Calculated properties

monoclinic TiS2 [C2/m, monoclinic] / r²SCAN+D3(BJ) / calculated VBM–CBM gap 0.17 eV; vs observed: TiS2 (P-3m1): band gap 0.3 eV (give or take 0.1, an indirect gap, at an unstated temperature, by angle-resolved photoemission, on a nearly stoichiometric sample)
Sc3Al4Ge2 [P-62m] / SevenNet-l3i5 (machine-learned potential) / lowest q = 0 optical phonon frequency ν_opt (minus sign if imaginary) 99.17 cm⁻¹
orthorhombic In4LaCa [Imm2, orthorhombic] / PET-OMat-S (machine-learned potential) / lowest q = 0 optical phonon frequency ν_opt (minus sign if imaginary) 32.63 cm⁻¹
tetragonal AlAgSiS4 [I-4, tetragonal], +1% (001) biaxial strain, out-of-plane dimension fixed / PBEsol+SOC / calculated VBM–CBM gap 2.57 eV